DFT results

Fe5GdHf4 [P4/mmm, tetragonal], (001) surface plane by r²SCAN → surface formation energy 1.32 J m⁻²
PtVSbS6 [P2/c] by r²SCAN+rVV10 → calculated smallest direct gap 0.36 eV
Nb7Ru5In6Sn9 [Pmm2], no spin by r²SCAN → calculated bandgap 0.00 eV
CoRe3 [Pm-3n, cubic] by PBEsol → atomic volume 13.5 Å3/atom
GeO3Pt [Pmma, orthorhombic] by r²SCAN → atomic volume 13.1 Å3/atom
NiAs-type beryllium selenide by the RPA on formation and cohesion (on r²SCAN's orbitals) → RPA cohesive energy 3.26 eV atom⁻¹, formation energy E_f at the RPA level -0.48 eV atom⁻¹; vs measured: BeSe (F-43m): cohesive energy 725 kJ/mol (heats of formation)
CdSb2SeSnZn [P3m1, trigonal] by r²SCAN+rVV10 → rigidity modulus 20 GPa, E-modulus 53 GPa
IrPtSbSiSn [P-3m1, trigonal] by r²SCAN+rVV10 → formation energy per atom -0.45 eV atom⁻¹
Au3F4IrO [P1, triclinic] by r²SCAN → maximum local magnetic moment 0.56 μ_B, Js 0.00 T, abs((N_↑ − N_↓)/(N_↑ + N_↓)) at EF 0.00 %, FM stabilisation energy against the most favourable competing order -6 meV per magnetic atom
CaCO3 (calcium carbonate) [P-1, triclinic], (11-1) surface plane by r²SCAN → surface formation energy 0.53 J m⁻²; vs measured: CaCO3 (R-3c): surface energy 0.23 J/m² (single crystal, solid-vapour)
FeGaHHf [P4/nmm, tetragonal] by PBEsol → rigidity modulus 40 GPa, E-modulus 111 GPa
HfO5Ti3 [P1, triclinic] by r²SCAN+U → atomic volume 11.3 Å3/atom
ZnNi4NbO8 [R3m] by r²SCAN+U → maximum local magnetic moment 1.74 μ_B, Js 0.23 T, abs((N_↑ − N_↓)/(N_↑ + N_↓)) at EF 100 %, FM stabilisation energy against the most favourable competing order -20 meV per magnetic atom
CoF4Li [I41md, tetragonal] by r²SCAN+U → density ρ 3.74 g/cm³, energy above the lowest-energy combination of other phases 22 meV/atom
CoFe3La8N12Si4Ti4 [P-42m, tetragonal] by r²SCAN → maximum local magnetic moment 2.14 μ_B, Js 0.01 T, abs((N_↑ − N_↓)/(N_↑ + N_↓)) at EF 26 %
Mo2O5 (dimolybdenum pentoxide) [P-1, triclinic] by r²SCAN+U → calculated bandgap 1.29 eV
LiInI4 (lithium tetraiodoindate) [P21/c, monoclinic], (10-1) surface plane by r²SCAN+rVV10 → surface formation energy 0.17 J m⁻²
CoMoNiS4 [P-4m2, tetragonal] by r²SCAN+rVV10 → density ρ 5.26 g/cm³, energy above the lowest-energy combination of other phases 43 meV/atom, cohesive energy of the solid 4.70 eV atom⁻¹, electronic DOS g(EF) 0.43 per eV per atom
CoCuMgO3 [Cm, monoclinic] by r²SCAN+U (remark: the magnetic order is undecided) → maximum local magnetic moment 2.57 μ_B, Js 0.40 T, FM stabilisation energy against the most favourable competing order -73 meV per magnetic atom
Mn2NiZn [Fm-3m, cubic] by r²SCAN → magnetic moment per atom 2.05 μB per atom
ordered Rb0.5Li0.5NO3 [R-3, rhombohedral], (10-14) surface plane by r²SCAN → ionization energy 6.43 eV
Ca3HfO5 [P21/c] by r²SCAN → calculated bandgap 4.29 eV
O5RuY2 [Pnma, orthorhombic] by r²SCAN → density ρ 5.46 g/cm³, energy above the lowest-energy combination of other phases 164 meV/atom, cohesive energy of the solid 6.34 eV atom⁻¹
N5NbWZr [P21, monoclinic] by r²SCAN → magnetic moment per atom 0.00 μB per atom
La2VTe4 [P21/m] by r²SCAN+rVV10 (remark: the magnetic order is undecided) → maximum local magnetic moment 2.55 μ_B, Js 0.00 T, abs((N_↑ − N_↓)/(N_↑ + N_↓)) at EF 0.00 %, FM stabilisation energy against the most favourable competing order -143 meV per magnetic atom
Ga2MgO6Ti [Pna21, orthorhombic] by r²SCAN → formation energy per atom -2.64 eV atom⁻¹
NiCoO2 [R-3m] by r²SCAN → K0 208 GPa
Cr2Cu5Ga3 [P4/nmm, tetragonal] by r²SCAN → maximum local magnetic moment 3.22 μ_B, Js 0.00 T, abs((N_↑ − N_↓)/(N_↑ + N_↓)) at EF 0.00 %, FM stabilisation energy against the most favourable competing order -228.9 meV per magnetic atom
Fe2RhSnTi2 [P-3m1, trigonal] by r²SCAN → formation energy per atom -0.36 eV atom⁻¹
CoGeS4 [P-1, triclinic] by r²SCAN+rVV10 → density ρ 3.43 g/cm³, energy above the lowest-energy combination of other phases 52 meV/atom, cohesive energy of the solid 3.96 eV atom⁻¹
CoBr2 (cobaltous bromide) [P42/nmc, tetragonal] by r²SCAN+U → maximum local magnetic moment 2.60 μ_B, Js 0.00 T, FM stabilisation energy against the most favourable competing order -26.9 meV per magnetic atom; vs measured: CoBr2 (P-3m1): ordered moment 2.8 μB (for Co, neutron diffraction)
Be3Bi2P4 [C2/m, monoclinic] by r²SCAN+rVV10 → calculated bandgap 0.14 eV